Calculated properties

We ran r2SCAN meta-GGA on magnesium telluride (MgTe) (Pm-3n) and found that its cell volume per atom is 41.8 Å^3/atom. Measurements on MgTe (P63mc) find a volume of 32.42 Å³/atom (diffraction).
When Mn3In3HfSbO12 (R3) is calculated with r2SCAN+U, the density is 6.53 g cm⁻³.
When yttrium cyanamide (Y₂(CN₂)₃) (C2/m) is calculated with HSE06 hybrid DFT, the calculated electronic band gap is 3.56 eV.
When Ce₂ZrO₆ (C2/c) is calculated with r2SCAN meta-GGA, the shear modulus of elasticity is 72 GPa and the Young's modulus is 187 GPa.
We ran r2SCAN meta-GGA on the (0001) facet of Zr₉Sn₃C₈ (R-3m) and found that its r2SCAN molecular adsorption energy of O₂ is -1.19 eV.
We ran HSE06 hybrid DFT on TlBa₂Ga₃Te₂Se₆ (P2/m) and found that its calculated electronic band gap is 1.39 eV.
We ran r2SCAN meta-GGA on Mg₁₀Zn₅RuF₃₂ (Pmmm) and found that its shear modulus of elasticity is 46 GPa and its Young's modulus is 120 GPa.
When AgVO₄ (C2/c) is calculated with r2SCAN meta-GGA, the formation enthalpy is -1.40 eV atom⁻¹.